Calculations on a 2D sheet of Ge$_3$MgO$_6$Sn$_2$ with GGA-PBE yield a calculated VBM–CBM gap of 2.6 eV.

With r²SCAN, we obtain for a (111)-oriented surface of diamond-cubic Ge in Fd$\bar{3}$m (13.3 Å layer with hydrogen surface passivation) a calculated VBM–CBM gap of 0.5 eV.

With PBEsol+D3, we obtain for a (001)-oriented surface of β-GaInO$_3$ (film 11.8 angstroms in thickness) a calculated VBM–CBM gap of 0.5 eV. Measurements on bulk GaInO3 (β-Ga2O3 type, C2/m) find a band gap of 3.3 eV (approximate).

With GGA-PBE, we obtain for a (100)-oriented surface of Ge$_2$PbSi in Pmn2$_1$ (film 4.2 angstroms in thickness) a calculated VBM–CBM gap of 0.4 eV.

With r2SCAN+SOC, we obtain for a (110)-oriented surface of ordered Hf$_{0.25}$Ti$_{0.75}$ in P4/mmm (film 6.4 angstroms in thickness) a calculated VBM–CBM gap of 0.0 eV.

With GGA-PBEsol, we obtain for Al$_5$InP$_6$ in Cm a calculated VBM–CBM gap of 1.5 eV.

Calculations on a (11$\bar{2}$0)-oriented surface of CaCdF$_4$ in R$\bar{3}$m (film 7.6 angstroms in thickness) with HSE06@PBE yield a calculated VBM–CBM gap of 6.1 eV.

Calculations on a 2D sheet of 3R-S$_2$W in R3m (number of layers: 3) with HSE yield a calculated VBM–CBM gap of 1.7 eV. Experiment gives S2W (R3m) an optical gap of 2.12 eV (nanostructure, 1 layer, 12 K, reflection contrast).

Calculations on a (0001)-oriented surface of α-Ga$_2$O$_3$ in R$\bar{3}$c (film 13.5 angstroms in thickness) with GGA-PBEsol yield a calculated VBM–CBM gap of 2.8 eV. As measured, bulk Ga2O3 (α, corundum, R-3c) has a band gap of 5.1 eV.

Calculations on a (100)-oriented surface of AgCu$_2$Sn in Ama2 (film 6.7 angstroms in thickness) with PBEsol+D3(BJ) yield a calculated VBM–CBM gap of 0.0 eV.

With RPBE, we obtain for a (10$\bar{1}$0)-oriented surface of InN$_3$Sc$_2$ in P$\bar{3}$m1 (film 5.6 angstroms in thickness) a calculated VBM–CBM gap of 0.0 eV.

With PBE0@PBE, we obtain for a (11$\bar{2}$0)-oriented surface of ordered Cd$_{0.5}$Zn$_{0.5}$Te in R3m (film 8.9 angstroms in thickness) a calculated VBM–CBM gap of 3.1 eV.

With HSE, we obtain for the (10-10) surface of R8 Si in R-3 (3.4 Å film, hydrogen-capped) a calculated VBM–CBM gap of 3.6 eV. Measurements on bulk Si (diamond cubic, Fd-3m) find a band gap of 1.1 eV.

Calculations on β-CSi with HSE yield a calculated VBM–CBM gap of 2.3 eV. When CSi (F-43m) is measured, the band gap is 2.2 eV (3C, bulk).

Calculations on a (11$\bar{2}$0)-oriented surface of ordered In$_{0.5}$Al$_{0.5}$Sb in R3m (film 9.1 angstroms in thickness) with GGA-PBEsol yield a calculated VBM–CBM gap of 0.8 eV.

Calculations on a (001)-oriented surface of α-PbO2-type O$_2$Sn (film 5.3 angstroms in thickness) with HSE06@PBE yield a calculated VBM–CBM gap of 2.2 eV. Experimentally, O2Sn (Pbcn) has a band gap of 3.74 eV (film, optical transmission).

Calculations on α-PbO2-type GeO$_2$ with rev-vdW-DF2 yield a calculated VBM–CBM gap of 1.3 eV. Experiment gives GeO2 (rutile, P42/mnm) a band gap of 4.68 eV (10 K, optical absorption).

With LDA, we obtain for a sheet of MoReSe2S2 a calculated VBM–CBM gap of 0.0 eV.

Calculations on a (11$\bar{2}$0)-oriented surface of w-BN (film 3.8 angstroms in thickness) with GGA-PBE yield a calculated VBM–CBM gap of 2.2 eV. Measurements on bulk BN (hexagonal (hBN), P63/mmc) find an optical gap of 5.9 eV (electron energy loss spectroscopy).

Calculations on a (11$\bar{2}$0)-oriented surface of NOTi$_2$ in R$\bar{3}$m (film 6.0 angstroms in thickness) with GGA-PBE yield a calculated VBM–CBM gap of 0.0 eV.

Calculations on the (110) surface of zinc-blende CuCl in F-43m (5.6 Å film) with GLLB-SC yield a calculated VBM–CBM gap of 3.3 eV. In the lab, bulk CuCl (zincblende, F-43m) shows a band gap of 3.4 eV.

Calculations on the (110) surface of zircon-type YAsO4 in I41/amd (5.0 Å film) with GGA-PBEsol yield a calculated VBM–CBM gap of 3.6 eV.

With LDA, we obtain for C4Si in R-3m a calculated VBM–CBM gap of 0.8 eV.

Calculations on a (110)-oriented surface of BrClCsTl in P4mm (film 10.3 angstroms in thickness) with HSE06@PBE yield a calculated VBM–CBM gap of 4.0 eV.

Calculations on Ba in Fm$\bar{3}$m with WC yield a calculated VBM–CBM gap of 0.0 eV. In experiments on Ba (Im-3m), the band gap is 0 eV (a metal, no gap).

Calculations on the (11-20) surface of GaAlN2 in P3m1 (4.8 Å film) with PBE0@PBE yield a calculated VBM–CBM gap of 3.5 eV.

Calculations on HfO$_8$Si$_2$Sn in Pmmm with GGA-PBE yield a calculated VBM–CBM gap of 2.0 eV.

With GGA-PBE, we obtain for Ni$_2$O$_8$SiTiZn$_2$ in Imm2 a calculated VBM–CBM gap of 1.3 eV.

With LDA, we obtain for Ni$_3$Te$_2$ in P2$_1$/m a calculated VBM–CBM gap of 0.0 eV.

With PBE0@PBE, we obtain for Cs2Se3 in Cmc21 a calculated VBM–CBM gap of 2.3 eV.

With r²SCAN, we obtain for CdSe in P63/mmc a calculated VBM–CBM gap of 0.5 eV. When CdSe (P63mc) is measured, the band gap is 1.7 eV (bulk).

Calculations on GeO$_8$SiZr$_2$ in Pmmm with GGA-PBEsol yield a calculated VBM–CBM gap of 1.4 eV.